First-principles data

crystal	symmetry	method	volume [Å³/atom]	experiment
Cs2Mg5Sn3	I4/mmm	r2SCAN	31.6	-
C$_{26}$H$_{22}$Bi$_{2}$Br$_{6}$S$_{4}$	P-1, #2	r²SCAN+rVV10	13.6	-
V$_{3}$Ru$_{4}$Zn	Pmmm, #47	r2SCAN	13.3	-
La12Rh2Ir5	C2/m	r2SCAN	30.6	-
C$_{7}$H$_{6}$O$_{4}$S$_{3}$	P2$_{1}$/c, #14	r²SCAN+rVV10	11.6	-
V$_{2}$WRh$_{5}$	Pbam, #55	r2SCAN	13.8	-
nitryl tetranitratoaurate (Au(NO$_{2}$)(NO$_{3}$)$_{4}$)	P2$_{1}$/c, #14	r²SCAN+rVV10	12.2	volume = 13.02 Å³/atom (293 K, diffraction)
C$_{2}$H$_{6}$O$_{6}$Zn	P2$_{1}$/c, #14	r²SCAN+rVV10	9.1	volume = 9.51 Å³/atom (213 K, diffraction)
AgGa$_{5}$Bi	P4/mmm, #123	r2SCAN	20.7	-
Li$_{2}$CeMoF$_{8}$	P-1, #2	r²SCAN+U	12.7	-
Fr2Te2Se3	C2/m	r²SCAN+rVV10	37.7	-
HfCoSi	Pnma, #62	r2SCAN	14.3	-